Al2ScYO6 in I-42m was studied in DFT (PBEsol), where its V/N equals 9.6 Å³ per atom.

Within DFT (PBE), SnZrPb2O6 in Fm-3m (external pressure of 7.5 GPa) is found to have a computed band gap of 2.56 eV.

Within DFT (PBEsol), NbW2HfC4 in Pmm2 is found to have a V/N of 11.1 Å³ per atom.

Within r2SCAN meta-GGA, Cu in Cmcm is found to have a density of states within about 0.2 eV of the Fermi energy of 0.278 states/eV per atom and an average electron speed at the Fermi level of 10.87 10⁵ m/s.

AlGaNP in P3m1 was studied in PBE+D3, where its V/N equals 15.9 Å³ per atom.

Within MACE-MPA-0 (machine-learned potential), PbZrO2Se in P4/mmm (at 7.5 GPa) (remark: without LO-TO splitting) is found to have a maximum zone-center phonon frequency (no LO-TO splitting) of 443 cm^-1.

Re4Y2SiGeC2 in Amm2 (external pressure of 12 GPa) was studied in SCAN, where its density of states within about 0.2 eV of the Fermi energy equals 0.445 states/eV per atom.

Within SevenNet-l3i5 (machine-learned potential), a freestanding sheet of ZrHfS2Se2 (in-plane εxx = εyy = +0.75%) is found to have a strain energy of 1.114 meV/atom and a mean in-plane stress (σxx + σyy)/2 (negative in compression) of 0.583 N/m.

Experimentally, WP2 (C2/m) at ambient pressure has a volume of 14.60 Å³/atom (diffraction). Within PET-OMat-S (machine-learned potential), monoclinic tungsten diphosphide (external pressure of 4.5 GPa) is found to have a V/N of 14.5 Å³ per atom.

Experiment gives CaSnO3 (Pnma) an optical gap of 4.44 eV (at an unstated temperature). cubic calcium tin oxide was studied in PBE0, where its computed band gap equals 4.29 eV.

Within r2SCAN meta-GGA, AlIn2AsSb2 in P3m1 ((0001) plane strained biaxially by +3%, remaining dimensions unchanged) (remark: without LO-TO splitting) is found to have a maximum zone-center phonon frequency (no LO-TO splitting) of 303 cm^-1.

Mn2K3SbO6 in C2/m was studied in r2SCAN meta-GGA, where its largest atomic spin magnetic moment equals 4.530 Bohr magnetons.